Calculated properties

[PBE] NbTaLi2S6 (space group #146): formation energy per atom = -0.95 eV per atom
[PBE] Heusler SnCo2Ti (space group #225): cell volume per atom = 14.1 Å³/atom [measured: volume 13.96 Å³/atom (diffraction)]
[PBE+D3(BJ)] germanium monophosphide (space group #12): average electron effective mass = 0.26 m₀
[PBE] barium fluorogermanate (space group #166), (11-20) face, 3.7 Å film: γ_surf = 0.23 J m⁻²
[PBE] B1 lithium chloride: calculated band-gap energy = 6.36 eV [measured: band gap 9.4 eV]
[AM05] ordered ZnS0.6Se0.4 (space group #8), neutral S vacancy defect (VS) (site 3 of 3), 30-atom cell, from the pure elements (remark: doubtful: it includes the strain energy of another functional's geometry): energy of formation = 3.42 eV
[r2SCAN] Nb2C (space group Pnma), (100) surface, 5.4 Å film: γ_surf = 3.24 J m⁻²
[PBE+D3(BJ)] Ga4Se3S (space group P3m1), neutral Ga interstitial, 32-atom cell: maximum host-atom displacement = 0.219 angstrom
[r2SCAN] SnZrBa2O6 (space group #225): formation energy per atom = -3.10 eV per atom
[SCAN] rutile stannic oxide, (110) face, 10.1 Å film: IP = 7.60 eV [measured: SnO2 (rutile, P42/mnm): ionisation energy 8.5 eV]
[PBE] LiGeNbO5 (space group #62): a = 7.860 angstrom, cell length b = 6.770 angstrom, lattice parameter c = 7.606 angstrom [measured: a = 7.75, b = 6.713, c = 7.522 Å (on the paper's own axes)]
[r2SCAN+rVV10] In3Al3Se4Te2, sheet: average electron effective mass = 0.29 m₀
[PBEsol] MoPBr, two-dimensional (2D) nanosheet (remark: doubtful): IP = 3.52 eV
[HSE06] Dy2TaNbO8 (space group P2) (remark: doubtful: it includes the strain energy of another functional's geometry): energy of mixing ΔE_mix (reference states: DyTaO4 and DyNbO4, both in space group P2/c) = 6.025 meV per atom
[rev-vdW-DF2] InTaS2Se2 (space group P21/c), (001) surface, 6.3 Å film (remark: doubtful: it includes the strain energy of another functional's geometry): γ_surf = 0.40 J m⁻²
[PBE] elemental silver (space group #225), (110) face, 4.2 Å film (remark: doubtful: it includes the strain energy of another functional's geometry): γ_surf = 0.84 J m⁻² [measured: Ag (Fm-3m): mean surface energy 1.1 J/m² (at the melting point)]